DFT results

| formula | symmetry | case | method | remark | result | expt. |
|---|---|---|---|---|---|---|
| Cu4CoAl5 | P4/mmm | - | PBEsol | - | cell volume per atom 12.6 A^3/atom | - |
| La2Ni3ZnSb4 | P-4m2 | -0.5% [110] uniaxial strain | PBEsol | doubtful: the average over energy may be far from the value at the Fermi level itself, and can even change the other way | DOS within ~0.2 eV of EF 0.395 states/eV per atom | - |
| ordered GeS1.5Se0.5 | Cm | - | r2SCAN+D3(BJ) | - | enthalpy of formation -0.39 eV per atom | - |
| V3NiCo4Si4 | Pm | - | PBEsol | - | enthalpy of formation -0.58 eV per atom | - |
| thiourea (CH4N2S) | Pnma | +2.4% [001] uniaxial strain, lateral dimensions fixed | HSE06+D3 | - | CBM effective mass 1.31 m0 | - |
| CsCl-type MgLa | - | - | MACE-MPA-0 (machine-learned potential) | - | G_VRH 22.78 GPa; Young's modulus (Voigt–Reuss–Hill average) 57.05 GPa; elastic modulus C11 54.11 GPa; elastic modulus C12 30.49 GPa; elastic modulus C44 35.31 GPa; Poisson's ratio (Voigt–Reuss–Hill average) 0.252 | - |
| Zr6SnPb | Pm-3 | - | MACE-MPA-0 (machine-learned potential) | - | bulk modulus 89 GPa | - |
| Cu3AsSeS3 | Amm2 | - | MACE-MPA-0 (machine-learned potential) | - | enthalpy of formation -0.19 eV per atom | - |
| CoNiW2P4 | P-3m1 | +4.5% shear strain between [0001] and [1-100] | r2SCAN | - | DOS within ~0.2 eV of EF 0.309 states/eV per atom; energy difference ΔE with respect to the unstrained lattice 13.79 meV/atom; shear stress component 7.476 GPa | - |
| LuCo | Pm-3m | - | LDA | - | theoretical energy band gap 0.00 eV | - |
| FeIn2SnO6 | R3 | - | PBEsol | - | net magnetization 0.42 μB per atom | - |
| C10H4N2S2 | P-1 | under biaxial strain of +1% in the (010) plane | HSE06+D3 | - | a-axis lattice constant 3.918 Å; unit-cell parameter b 7.438 Å; length of lattice vector c 8.225 Å; mass per unit volume 1.524 g/cc; mean nearest-neighbor separation 1.235 Å; minimum first-shell coordination distance d_min of N 1.158 Å | - |
| Ag2CuAl4 | R3m | under biaxial strain of -1% in the (0001) plane | r2SCAN | doubtful | DOS within ~0.2 eV of EF 0.262 states/eV per atom | - |
| Cu2CrGeSe4 | I-42m | (001) plane strained biaxially by +3%, remaining dimensions unchanged | PBEsol | - | theoretical energy band gap 0.00 eV | - |
| CsLi3Ta4O12 | Im-3 | - | rSCAN | - | theoretical Eg (direct) 2.974 eV | - |
| GaSb2Se | C2/m | - | r2SCAN | - | enthalpy of formation -0.26 eV per atom | - |
| Ba3CoV2O9 | P-3m1 | - | v2-sregTM | - | DOS within ~0.4 eV of EF 0.220 states/eV per atom; spin polarization around the Fermi energy -96.41 %; maximum local spin moment 2.614 Bohr magnetons | - |
| ZnCoS2 | P-4m2 | - | rVV10 | - | cell volume per atom 19.1 A^3/atom | - |
| Cs4Ag2AsP | Amm2 | - | vdW-DF-cx | - | hole eff. mass (directional harmonic avg.) 1.083 m0 | - |
| Cs2LiNF6 | Fm-3m | at 3 GPa | GW (G0W0 from PBEsol) | - | theoretical Eg (direct) 5.304 eV | - |
| UBi2O6 | P-3m1 | - | r2SCAN | - | enthalpy of formation -2.17 eV per atom | - |
| HfTiVS6 | P3m1 | with the lattice vectors of HfTiVSe6 | vdW-DF-C09 | - | DOS within ~0.2 eV of EF 0.341 states/eV per atom; spin polarization around the Fermi energy 83.98 %; maximum local spin moment 1.169 Bohr magnetons | - |
| Si2H2Cl4 | P21/c | - | HISS | - | CBM effective mass 1.54 m0 | - |
| CsKInBi | R3m | - | HSE06 | - | theoretical energy band gap 0.60 eV | - |
| Ba4CuAgAu2O8 | I4/mmm | at 5 GPa | PBEsol | - | cell volume per atom 16.2 A^3/atom | - |
| FePd2Se2 | Ibam | -2.4% [010] uniaxial strain | EV93 | - | theoretical energy band gap 0.00 eV | - |
| MgNi5Al2 | I4/mmm | - | PET-OMat-S (machine-learned potential) | - | bulk modulus 145 GPa | - |
| C4H4Br2 | P-1 | - | r2SCAN+D3(BJ) | - | enthalpy of formation -0.02 eV per atom | - |
| Zr8Pt | I4/mmm | - | PET-MAD-S 1.6 (machine-learned potential) | - | elastic modulus C11 -4.76 GPa; elastic modulus C12 179.1 GPa; elastic modulus C13 75.10 GPa; elastic modulus C33 113.1 GPa; elastic modulus C44 39.97 GPa | - |
| Hf2NbSe3Te3 | P3m1 | under biaxial strain of -2% in the (0001) plane | PBEsol+DMFT | - | long-time d-shell moment in the paramagnet (maximum over sites) 0.234 Bohr magnetons; largest equal-time local magnetic moment of any d shell 1.757 Bohr magnetons; QP mass enhancement 1.117 | - |
| Sr2ZrPbO6 | I4/m | - | r2SCAN | - | enthalpy of formation -2.75 eV per atom | - |
| Na3PS4 (sodium thiophosphate) | Pmn2_1 | with the lattice vectors of Na3PSe4 | LDA | - | theoretical energy band gap 2.20 eV | unstrained Na3PS4 (P-421c): band gap 4.05 eV (powder, UV-vis diffuse reflectance) |